Calculated properties

When In5GaSbBi5 (Pmm2) (+2% uniaxial strain along [010]) is calculated with PBE+D3(BJ), the lattice constant a is 4.844 Å, the lattice constant b is 4.974 Å, the lattice constant c is 14.26 Å, the density is 8.753 g/cm³, the mean distance to the nearest neighbour is 3.087 Å and the shortest distance from Bi to its first shell of neighbours is 3.057 Å.

When SnFeGe (Ima2) (spins alternating (100) planes) is calculated with PBE (remark: doubtful: it includes the strain energy of another functional's geometry), the energy relative to the ferromagnetic start is 197.9 meV per Fe atom.

We ran PBEsol on D019 Al₃Y (P6₃/mmc) and found that its volume is 19.2 Å³ per atom.

We ran PBE on hexagonal Ni₂La₂I (P6̄m2) and found that its volume is 26.7 Å³ per atom.

When gamma-Si₃N₄ is calculated with PBE, the theoretical band gap is 3.30 eV. In the lab, it shows a band gap of 4.8 eV (cubic spinel, powder, soft X-ray absorption and emission spectroscopy).

We ran PET-OMat-S (machine-learned potential) on monoclinic Bi₇Br₃ (C2/m) (under 3 GPa pressure) and found that its volume is 31.4 Å³ per atom.

We ran Stillinger-Weber (force field) on α-GaN (uniaxially strained by +2% along [11̄00]) (remark: without LO-TO splitting) and found that its top optical phonon is 861 cm⁻¹. As measured, unstrained GaN (P63mc) has a highest zone-centre phonon of 692 cm⁻¹ (300 K, inelastic x-ray scattering).

We ran PBE0@PBE on monoclinic ordered Si₀.₇₅Ge₀.₂₅O₂ (C2) and found that its theoretical band gap is 7.52 eV.

When trigonal ordered OsSe₁.₅Te₀.₅ (P3m1) is calculated with PBE, the density of states within about 0.2 eV of the Fermi level is 0.731 states/eV per atom.

When cubic TiPbO₃ (Pm3̄m) (under 4 GPa pressure) is calculated with GLLB-SC (remark: doubtful), the mean electron mass is 0.85 electron masses.

We ran r2SCAN on wurtzite InSb and found that its shear modulus (Hill average) is 21.43 GPa, its Young's modulus (Hill average) is 54.86 GPa, its elastic constant C11 is 74.05 GPa, its elastic constant C12 is 31.00 GPa, its elastic constant C13 is 19.83 GPa and its elastic constant C33 is 84.67 GPa. When InSb (F-43m) is measured, the shear modulus is 22.1 GPa (isotropic average of measured elastic constants). When InSb (zincblende, F-43m) is measured, the Young's modulus is 61.9 GPa (isotropic polycrystal average).

We ran PBEsol+D3(BJ) on monoclinic ordered Ga₀.₂₅Al₀.₇₅P₀.₇₅As₀.₂₅ (Cm) (-1% (001) biaxial strain) and found that its mean electron mass is 0.33 electron masses.

When monoclinic CuInH₂O₂ (C2) (under 4 GPa pressure) is calculated with PBEsol, the volume is 10.4 Å³ per atom.

When monoclinic MoTiS₃ (P2₁/m) (-0.75% (001) biaxial strain) is calculated with PBEsol, the density of states within about 0.2 eV of the Fermi level is 0.331 states/eV per atom, the energy relative to the unstrained cell is 1.277 meV/atom and the mean in-plane stress, positive in tension is -1.549 GPa.

We ran PBE+SOC on an isolated sheet of SbNbC₂ (uniaxial strain of +1.2% in the sheet plane, transverse to the shortest primitive vector) (remark: doubtful) and found that its ionization potential is 5.75 eV.

We ran GW (G0W0@PBE) on NaInS2 (R-3m) (+3% biaxial strain in the (0001) plane) and found that its theoretical band gap is 2.83 eV. As measured, unstrained NaInS2 (R-3m) has a band gap of 2.3 eV.

We ran PBE on Nd4NiGa18 (I4/mmm) and found that its energy of formation is -0.42 eV per atom.

When rock salt HfN is calculated with r2SCAN, the volume is 11.6 Å³ per atom. Experimentally, HfN (Fm-3m) has a volume of 11.53 Å³/atom (diffraction).

We ran PBEsol on brookite TiO₂ (Pbca) (+2.4% biaxial strain parallel to (001), zero out-of-plane strain) (remark: doubtful) and found that its energy relative to the unstrained cell is 16.37 meV/atom.

We ran r2SCAN on orthorhombic Ta₂O₅ (Cmmm) (uniaxially strained by -0.8% along [100]) and found that its theoretical band gap is 2.67 eV. Measurements on unstrained Ta2O5 (phase not stated) find a band gap of 4.2 eV (300 K).

We ran PBEsol on monoclinic VNaO₂ (C2/m) (+0.8% (100) biaxial strain) and found that its longest distance from Na to its first shell of neighbours is 2.340 Å and its strain normal to the (100) plane is -0.619 %.

When orthorhombic GaB₃N₂P₂ (Pmm2) (under 8 GPa pressure) is calculated with rVV10, the lattice constant a is 3.059 Å, the lattice constant b is 5.912 Å, the lattice constant c is 5.322 Å, the density is 3.314 g/cm³, the mean distance to the nearest neighbour is 1.602 Å and the shortest distance from P to its first shell of neighbours is 1.788 Å.

We ran SevenNet-l3i5 (machine-learned potential) on B2 RhAl (Pm-3m) and found that its bulk modulus is 200 GPa.

When monoclinic Sn₃Zn₂O₈ (C2/m) is calculated with HSE06@PBE, the theoretical smallest direct gap is 3.204 eV.

When tetragonal TiSi₂ (I4/mmm) is calculated with PBEsol, the density is 4.136 g/cm³, the mean distance to the nearest neighbour is 2.612 Å, the lattice constant a is 3.168 Å, the lattice constant c is 8.327 Å and the shortest distance from Ti to another atom is 2.659 Å. As measured, TiSi2 (orthorhombic, Fddd) has a density of 3.9 g/cm³.

We ran HSE06@PBE on an isolated sheet of WSSe (uniaxial Δa/a0 = +1%, with a the shortest lattice vector) and found that its theoretical band gap is 2.09 eV.

We ran LDA on monoclinic Sn₃Sr₂BaO₆ (C2) (-3.6% biaxial strain parallel to (001), zero out-of-plane strain) and found that its energy relative to the unstrained cell is 20.77 meV/atom and its mean in-plane stress, positive in tension is -6.494 GPa.

When cubic Ag (Fm3̄m) is calculated with PBEsol, the density of states within about 0.2 eV of the Fermi level is 0.263 states/eV per atom, the mean Fermi velocity is 14.21 10⁵ m/s and the melting point is 1179 K. In the lab, it shows a melting point of 961.78 °C (ccp).

When spinel Ga₂MgO₄ (Fd3̄m) (under 10 GPa pressure) is calculated with HSE06@PBE, the theoretical band gap is 5.48 eV.

When cubic SnPdSe (P2₁3) is calculated with MACE-MPA-0 (machine-learned potential), the energy of formation is -0.48 eV per atom.

We ran revTPSS on rhombohedral ordered Mg₀.₇₅Zn₀.₂₅S₀.₂₅Se₀.₇₅ (R3m) (remark: doubtful: it includes the strain energy of another functional's geometry) and found that its energy of formation is -1.17 eV per atom.

We ran GFN1-xTB (tight binding) on 4H-Ge (+3% (0001) biaxial strain) and found that its volume is 25.3 Å³ per atom. As measured, unstrained Ge (Fd-3m) has a volume of 22.64 Å³/atom (298 K, diffraction).